Calculated properties

## AgAuTeS3(10-1) (No. 11)
DFT-r2SCAN results
surface energy: 0.22 J/m²

## Nb2WO8 (P21/m)
DFT-HSE06 results
computed least direct gap: 4.08 eV

## Ni4GaGe (Pmn21), (120) surface, no spin
DFT-r2SCAN results
work function: 4.84 eV

## NiRh3 (Pmmn), (010) surface
learned potential, on a structure that it relaxed and DFT didn't results
adsorption energy of N by a learned potential, on a structure that it relaxed and DFT didn't: -0.27 eV
adsorption energy of O by a learned potential, on a structure that it relaxed and DFT didn't: 0.49 eV
adsorption energy of N less that of O by a learned potential, on a structure that it relaxed and DFT didn't: -0.76 eV

## Ni2In-type MnPtGa
DFT-r2SCAN results
largest atomic moment: 4.04 μB
magnetisation: 1.05 T
size of the spin polarisation at Fermi level: 2 %
lead of parallel spins over the best other order: 8 meV per magnetic atom
measured: saturation moment per atom 1.05 μB (Ni2In type, powder, magnetometry)

## NaLiCd2Al2F12 (No. 149)
r2SCAN+rVV10 results
density: 4.23 g/cm³
energy above competing phases: 23 meV/atom
cohesive energy: 4.58 eV/atom

## manganese iron cobalt antimonide MnFe4CoSb4 (No. 82)
DFT-r2SCAN results
volume: 18.8 Å³ per atom

## Ag47S24I (No. 10)
r2SCANh results
density: 6.51 g/cm³
energy above competing phases: 18 meV/atom

## Hg3CdTe2S2 (No. 5)
the study of doping limits (r2SCAN+rVV10, against HSE06's band edges) results
p-type doping limit above the valence-band top: -0.06 eV
n-type doping limit below the conduction-band bottom: -0.51 eV

## Ca3GeSe2S2 (No. 4)
r2SCAN+rVV10 results
magnetic moment: 0.00 μB per atom

## bismuth indium sulfide Bi2In4S9 (No. 11)
DD-r2SCANH with spin-orbit coupling results
computed band gap: 2.36 eV

## Na2Th8(CN2)5N8 (No. 166)
DFT-HSE06 results
computed least direct gap: 3.15 eV
computed band gap with spin-orbit coupling: 2.78 eV